In the lab, MnTe (P63/mmc) shows an ordered moment of 4.62 μB (for Mn, at 2 K, by neutron diffraction, on a single crystal). We ran DFT (LDA) on hexagonal MnTe in P63/mmc (-1% uniaxial deformation along [11-20]) (remark: not the ground state) and found that its density of states N(E) averaged over approximately EF ± 0.2 eV is 1.271 states/eV per atom, its ⟨vF⟩ is 2.711 10⁵ m/s, its spin polarization around the Fermi energy is -48.27 % and its maximum local spin moment is 3.144 Bohr magnetons.

We ran PBE+D3(BJ) on trigonal WNbS3Te in P3m1 ((0001) plane strained biaxially by +1.6%, remaining dimensions unchanged) and found that its density of states N(E) averaged over approximately EF ± 0.2 eV is 0.477 states/eV per atom, its strain energy per atom is 6.857 meV atom⁻¹ and its average in-plane stress (σxx + σyy)/2 (tensile > 0) is 3.583 GPa.

We ran DFT-PBEsol on RuNiAl2 in P4/mmm and found that its density of states N(E) averaged over approximately EF ± 0.2 eV is 0.346 states/eV per atom and its ⟨vF⟩ is 5.357 10⁵ m/s.

When monoclinic ordered Ta0.5Nb1.5Se3 in Pm (-1% (001) biaxial strain) is calculated with DFT-PBE, the density of states N(E) averaged over approximately EF ± 0.2 eV is 0.474 states/eV per atom, the strain energy per atom is 1.547 meV atom⁻¹ and the average in-plane stress (σxx + σyy)/2 (tensile > 0) is -1.294 GPa.

We ran WC on tetragonal Al5Cu2Ni3 in P4/mmm (-1.5% uniaxial deformation along [110]) (remark: doubtful: the k-mesh, or the interpolation on it, may be too coarse) and found that its density of states N(E) averaged over approximately EF ± 0.2 eV is 0.275 states/eV per atom.

When Sn5Ge3 in Cm (Cm order with 62% unlike pairs) is calculated with DFT-PBEsol, the density of states N(E) averaged over approximately EF ± 0.2 eV is 0.075 states/eV per atom and the energy relative to the Cm ordering with 75% unlike pairs is -0.486 meV atom⁻¹.

We ran DFT (r2SCAN) on tetragonal KCu2Se2 in I4/mmm and found that its density of states N(E) averaged over approximately EF ± 0.2 eV is 0.496 states/eV per atom.

We ran PBE+D3(BJ) on monoclinic PtTaS4 in P2/m and found that its density of states N(E) averaged over approximately EF ± 0.2 eV is 0.588 states/eV per atom.

When a free-standing 2D crystal of TiSSe is calculated with DFT-PBE, the density of states N(E) averaged over approximately EF ± 0.2 eV is 0.230 states/eV per atom.

We ran DFT (r2SCAN) on tetragonal Os2LuSi2 in I4/mmm (-1.5% (100) biaxial strain) and found that its density of states N(E) averaged over approximately EF ± 0.2 eV is 0.523 states/eV per atom, its strain energy per atom is 8.119 meV atom⁻¹ and its average in-plane stress (σxx + σyy)/2 (tensile > 0) is -5.109 GPa.

We ran revPBE on tetragonal Co4Cr5V in P4/mmm and found that its density of states N(E) averaged over approximately EF ± 0.2 eV is 0.873 states/eV per atom, its spin polarization around the Fermi energy is 57.24 % and its maximum local spin moment is 1.728 Bohr magnetons.

When tetragonal Ru2TaTi in P4/mmm (external pressure of 2 GPa) is calculated with DFT-PBE, the density of states N(E) averaged over approximately EF ± 0.2 eV is 0.812 states/eV per atom and the ⟨vF⟩ is 3.036 10⁵ m/s.

When CrB-type NiZr ((001) plane strained biaxially by -2.4%, remaining dimensions unchanged) is calculated with DFT-PBEsol, the density of states N(E) averaged over approximately EF ± 0.2 eV is 0.717 states/eV per atom, the ⟨vF⟩ is 3.023 10⁵ m/s, the strain energy per atom is 19.82 meV atom⁻¹ and the average in-plane stress (σxx + σyy)/2 (tensile > 0) is -8.421 GPa.

We ran DFT-PBEsol on a free-standing 2D crystal of TiBr3 (with the lattice vectors of TiCl3) and found that its density of states N(E) averaged over approximately EF ± 0.2 eV is 0.581 states/eV per atom and its maximum local spin moment is 0.710 Bohr magnetons.

When Pb2ZrNbO6 in P4/mmm (at 4 GPa) is calculated with DFT-PBEsol, the density of states N(E) averaged over approximately EF ± 0.2 eV is 0.424 states/eV per atom.

When Ni2AuInBi in P3m1 is calculated with DFT-PBEsol, the density of states N(E) averaged over approximately EF ± 0.2 eV is 0.381 states/eV per atom.

We ran DFT-PBE on rhombohedral NiCoMo2Si2 in R-3m (+2% (0001) biaxial strain) and found that its density of states N(E) averaged over approximately EF ± 0.2 eV is 0.592 states/eV per atom.

We ran revPBE on WRuIrCo in Pmmm (+1.5% uniaxial strain along [100], other dimensions held) and found that its density of states N(E) averaged over approximately EF ± 0.2 eV is 0.531 states/eV per atom and its ⟨vF⟩ is 4.651 10⁵ m/s.

When cubic SCl6 in Im-3m is calculated with rev-vdW-DF2, the density of states N(E) averaged over approximately EF ± 0.2 eV is 0.914 states/eV per atom.

When YRu2Ge2 in I4/mmm is calculated with PBEsol+U, the density of states N(E) averaged over approximately EF ± 0.2 eV is 0.552 states/eV per atom.

We ran DFT-PBE on Sr2TiNbO6 in P4/mmm and found that its density of states N(E) averaged over approximately EF ± 0.2 eV is 0.191 states/eV per atom.

We ran DFT-PBE on tetragonal CoMo in P4/mmm (remark: doubtful) and found that its density of states N(E) averaged over approximately EF ± 0.2 eV is 0.616 states/eV per atom.

When Cr2HfZrN4 in P2/m is calculated with DFT-PBE, the density of states N(E) averaged over approximately EF ± 0.2 eV is 0.231 states/eV per atom, the spin polarization around the Fermi energy is -81.51 % and the maximum local spin moment is 2.192 Bohr magnetons.

We ran optB86b-vdW on δ-MoC and found that its density of states N(E) averaged over approximately EF ± 0.2 eV is 0.640 states/eV per atom and its ⟨vF⟩ is 5.801 10⁵ m/s.

When rhombohedral Pd3FeZr2 in R-3m is calculated with DFT-PBEsol, the density of states N(E) averaged over approximately EF ± 0.2 eV is 1.078 states/eV per atom, the spin polarization around the Fermi energy is -35.05 % and the maximum local spin moment is 2.590 Bohr magnetons.

We ran LAK on trigonal AlInCO in P3m1 (+2.4% (0001) biaxial strain) (remark: doubtful: the average over energy may be far from the value at the Fermi level itself, and can even change the other way) and found that its density of states N(E) averaged over approximately EF ± 0.2 eV is 0.072 states/eV per atom.

When Al2Ti5C3 MAX phase (+2% (0001) biaxial strain) is calculated with DFT (r2SCAN), the density of states N(E) averaged over approximately EF ± 0.2 eV is 0.276 states/eV per atom.

When rhombohedral InTlHg4Sr2 in R-3m (-3.6% uniaxial deformation along [0001]) is calculated with DFT-PBE, the density of states N(E) averaged over approximately EF ± 0.2 eV is 0.450 states/eV per atom, the strain energy per atom is 3.930 meV atom⁻¹ and the uniaxial stress (+ tensile, − compressive) is -1.475 GPa.

When LiPd2Sn in Fm-3m is calculated with RPBE, the density of states N(E) averaged over approximately EF ± 0.2 eV is 0.420 states/eV per atom and the ⟨vF⟩ is 8.351 10⁵ m/s.

When SrNbO3 in Imma (at 5 GPa) is calculated with DFT-PBE, the density of states N(E) averaged over approximately EF ± 0.2 eV is 0.257 states/eV per atom and the H − H(Pm-3m) is -7.90 meV atom⁻¹.

When TiSi2NbC4 in P3m1 (-2.4% biaxial strain in the (0001) plane) is calculated with RPBE, the density of states N(E) averaged over approximately EF ± 0.2 eV is 0.322 states/eV per atom.

We ran revTPSS on L12 GaPt3 (+1.5% uniaxial deformation along [001]) and found that its density of states N(E) averaged over approximately EF ± 0.2 eV is 0.640 states/eV per atom, its ⟨vF⟩ is 3.536 10⁵ m/s and its uniaxial stress (+ tensile, − compressive) is 3.257 GPa.